Calculated properties

Q: What does PET-OMAD-S (machine-learned potential) give for Hf$_2$Mo$_3$Si$_4$ in P2$_1$/c, No. 14 (remark: without LO-TO splitting)?
A: The ω$_{max}$(Γ) is 433 1/cm.

Task: estimate the MACE-MPA-0 (machine-learned potential) result for PdAg$_4$Zn$_5$ in P4/mmm, No. 123 (remark: without LO-TO splitting).
Answer: ω$_{max}$(Γ) 149 1/cm

Q: What does PBEsol give for BaCoAuP in P4/nmm (remark: without LO-TO splitting)?
A: The ω$_{max}$(Γ) is 367 1/cm.

Task: estimate the PBEsol result for W3Mo2Ni in Amm2 (remark: without LO-TO splitting).
Answer: ω$_{max}$(Γ) 261 1/cm

Q: What does PET-OMat-S (machine-learned potential) give for K2CdGeSe4 in I-4 (remark: without LO-TO splitting)?
A: The ω$_{max}$(Γ) is 257 1/cm.

Task: estimate the SevenNet-l3i5 (machine-learned potential) result for SnTiO$_3$ in P2$_1$/m, No. 11 (remark: without LO-TO splitting).
Answer: ω$_{max}$(Γ) 746 1/cm
Measurements on SnTiO3 (R-3) find a highest zone-centre phonon of 706 cm⁻¹ (powder, 300 K, Raman).

Task: estimate the PBEsol result for Ca$_3$Ni$_7$Si$_2$ in R$\bar{3}$m, No. 166 (remark: without LO-TO splitting).
Answer: ω$_{max}$(Γ) 430 1/cm

Task: estimate the MACE-MPA-0 (machine-learned potential) result for SrH$_2$PbO$_2$Br$_2$ in Cm, No. 8 (remark: without LO-TO splitting).
Answer: ω$_{max}$(Γ) 3672 1/cm

Q: What does EAM (force field) give for Ag$_6$Cu in R$\bar{3}$m, No. 166 (remark: without LO-TO splitting)?
A: The ω$_{max}$(Γ) is 203 1/cm.

Q: What does EAM (force field) give for Pt$_2$NiCuAl$_6$ in P3m1, No. 156 (remark: without LO-TO splitting)?
A: The ω$_{max}$(Γ) is 344 1/cm.

Q: What does PBEsol give for Sc4O5 in I4/m (remark: without LO-TO splitting)?
A: The ω$_{max}$(Γ) is 474 1/cm.

Task: estimate the PET-OMat-S (machine-learned potential) result for Co4Pd3 in Immm (remark: without LO-TO splitting).
Answer: ω$_{max}$(Γ) 247 1/cm

Q: What does PBEsol give for HfTi$_2$Se in Cmcm, No. 63 (remark: without LO-TO splitting)?
A: The ω$_{max}$(Γ) is 295 1/cm.

Task: estimate the PET-OMat-S (machine-learned potential) result for CsKAgSb in Ama2, No. 40 (remark: without LO-TO splitting).
Answer: ω$_{max}$(Γ) 178 1/cm

Task: estimate the PBEsol result for Au$_2$GaTe$_3$ in Cc, No. 9 (remark: without LO-TO splitting).
Answer: ω$_{max}$(Γ) 200 1/cm

Task: estimate the PBEsol result for ScCoH$_3$ in Cmcm, No. 63 (remark: without LO-TO splitting).
Answer: ω$_{max}$(Γ) 1743 1/cm